We ran HSE06 hybrid DFT on a (11-20)-oriented slab of LiYbPb (≈10-Å-thick layer) (remark: doubtful: this k-mesh is coarse for a metal) and found that its workfunction is 3.55 eV.
We ran HSE06 hybrid DFT on N substituting for B in Pt3B2 in R-3c (1 in 16) and found that its substitution energy is 4.91 eV.
We ran MS-PBEl on the (010) surface of Cd2SSe in Pmmn (11.0 Å film) and found that its E_vac − E_VBM is 5.01 eV.
When In substituting for Ir in Cr3Ir in Pm-3n (1 in 8) is calculated with DFT (PBEsol), the substitution energy is 1.91 eV.
When BiFeO₃ in R-3 is calculated with vdW-DF-cx, the maximum spin magnetic moment on a single atom is 3.754 Bohr magnetons. In experiments on BiFeO3 (perovskite, R3c), the ordered moment is 3.7 μB (for Fe, neutron diffraction).
We ran vdW-DF2 on VMnFeAl in F-43m (remark: doubtful) and found that its net magnetic moment μ is 0.25 μ_B/atom. Experiment gives it a saturation moment per atom of 0.21 μB (quaternary Heusler with Fe/Mn disorder, 3 K, isothermal magnetization).
When MnAu2 in Pnma is calculated with AM05, the electronic density of states near the Fermi level (within about 0.4 eV) is 0.546 states/eV per atom and the maximum spin magnetic moment on a single atom is 3.843 Bohr magnetons. As measured, MnAu2 (I4/mmm) has an ordered moment of 3.5 μB (for Mn).
We ran r2SCAN meta-GGA on GaAl₂AsSb₂ in Cm and found that its formation energy is -0.34 eV atom⁻¹.
We ran DD-PBE0 on CsHf2Br9 in P2/c and found that its calculated largest spacing between adjacent energy levels near the Fermi level is 5.663 eV and its calculated energy gap between occupied and unoccupied states is 5.663 eV.
When neutral H in an interstitial position in KLaIn₂Cl₆ in R3 (30 atoms per supercell) is calculated with r2SCAN meta-GGA, the total spin magnetic moment of the cell is 1 Bohr magnetons and the maximum spin magnetic moment on a single atom is 0.117 Bohr magnetons.
When La₆YAl in P4/mmm is calculated with vdW-DF2, the electronic density of states near the Fermi level (within about 0.4 eV) is 1.472 states/eV per atom.
When MgNb₂S₄ in Pnnm is calculated with PET-MAD-S 1.6+D3(BJ) (machine-learned potential), the atomic volume is 17.8 Å³ per atom.
We ran DFT-LDA on a sheet of MgVI4 in P2/m (1 layer) and found that its maximum spin magnetic moment on a single atom is 2.497 Bohr magnetons.
When the (11-20) face of PtPd₃ in P-6m2 (film thickness 4.1 Å) is calculated with r²SCAN+D3(BJ)+SOC, the workfunction is 4.82 eV.
We ran DFT (PBEsol) on C on the B site (6-fold site) in ZrIr₃B₄ in P6₃/m (1-in-16 replacement) and found that its electronic density of states near the Fermi level (within about 0.4 eV) is 0.281 states/eV per atom.
We ran MS1 on Zr on the Nb site (4-fold site) in SrNb₅O₈ in P4/m (1-in-10 replacement) (remark: doubtful: it includes the strain energy of another functional's geometry) and found that its substitution energy is 0.11 eV.
We ran r2SCAN meta-GGA on a (100)-oriented slab of MgHfZn (thickness ≈ 8 Å, In substituted for the outermost Mg) and found that its workfunction is 4.10 eV.
When a neutral As monovacancy (site 1 of 4) in InGaAs₂ in R3 (32 atoms per supercell) is calculated with MS1 (remark: doubtful: the moment doesn't fit the electron count, so bands are partly filled on this k-mesh), the total spin magnetic moment of the cell is 0.555 Bohr magnetons and the maximum spin magnetic moment on a single atom is 0.035 Bohr magnetons.
When the (010) face of AuCoS₂ in P2/c (film thickness 13.2 Å) is calculated with r²SCAN+rVV10, the specific surface energy is 0.93 J/m^2.
When a neutral Pt monovacancy (4-fold site) in LaPt₄Zn₂Al in R-3m (32 atoms per supercell) is calculated with DFT (PBEsol), the electronic density of states near the Fermi level (within about 0.4 eV) is 0.418 states/eV per atom.
When the (100) face of Co₂Ni in I4/mmm (film thickness 3.7 Å) is calculated with r2SCAN meta-GGA, the net magnetic moment μ is 1.61 μ_B/atom.
When Sn substituting for As (site 2 of 3) in Ca2TiNi3As4 in C222 (1 in 12) is calculated with HSE06 hybrid DFT, the electronic density of states near the Fermi level (within about 0.4 eV) is 0.328 states/eV per atom.
We ran HSE12s on a neutral Sc monovacancy (7-fold site) in Sc₃Ge₄ in Cmcm (42 atoms per supercell) and found that its electronic density of states near the Fermi level (within about 0.4 eV) is 0.337 states/eV per atom.
When Ga₃AlAs₃Sb in R3m is calculated with HSE06 hybrid DFT, the atomic volume is 24.2 Å³ per atom.
We ran HISS on vanadium on the Ti site (site 4 of 4) in Magnéli phase Ti₄O₇ (1-in-16 replacement) and found that its total spin magnetic moment of the cell is 9 Bohr magnetons and its maximum spin magnetic moment on a single atom is 1.693 Bohr magnetons.
When Sb on the P site (3-fold site) in MgP₂ in Cmce (1-in-48 replacement) is calculated with PET-OMat-S (machine-learned potential), the substitution energy is 0.95 eV.
We ran r²SCAN+D3(BJ) on a nanosheet of Ca₂CdI₆ in P-31m (1 monolayer) and found that its E_vac − E_VBM is 6.99 eV.
When La4Ru4AlGa in C2 is calculated with DFT (PBEsol), the longitudinal sound velocity vl (polycrystalline) is 3.912 km/s, the polycrystalline shear wave velocity is 1.664 km/s and the elastic Debye temperature θD is 202.3 K.
We ran DFT (PBEsol) on MnCoNi₂ in I4/mmm (remark: without LO-TO splitting) and found that its highest phonon wavenumber at q = 0 (without LO–TO splitting) is 300 cm-1.
When a nanosheet of SnZnTe₂ is calculated with HLE16 (remark: doubtful), the electron affinity χ is 5.57 eV.
When Y₅Rh₂O₁₂ in C2/m is calculated with SevenNet-0 (machine-learned potential), the bulk modulus K is 147 GPa.
We ran r2SCAN meta-GGA on the (010) surface of Y2Al in Pnma (10.1 Å film) and found that its specific surface energy is 1.18 J/m^2.